C28H15N5 (P-1): calculated and measured properties

Volume. Calculations give 10.21 Å³/atom with rVV10. In the lab it is 10.91 Å³/atom (293 K, diffraction).